Calculated properties

Compound & Symmetry & Case & observed & Functional & Result \\
\hline
Co8Pt & Cmcm & (100) surface & - & r2SCAN+rVV10 & E_surf 2.77 J m-2 \\
layered perovskite IrSr₂O₄ & - & - & bulk modulus = 162 GPa (20 K, synchrotron powder XRD in a diamond anvil cell with helium) & r2SCAN+rVV10 & bulk modulus K 148 GPa \\
Ga₃CuHf₂ & R3̄m, #166 & - & - & DFT-r2SCAN & total magnetic moment per atom 0.00 μB/atom \\
NiLi₂SiO₄ & Pmn2₁, #31 & - & - & DFT-r2SCAN & elastic shear modulus 52 GPa; Young's modulus 132 GPa \\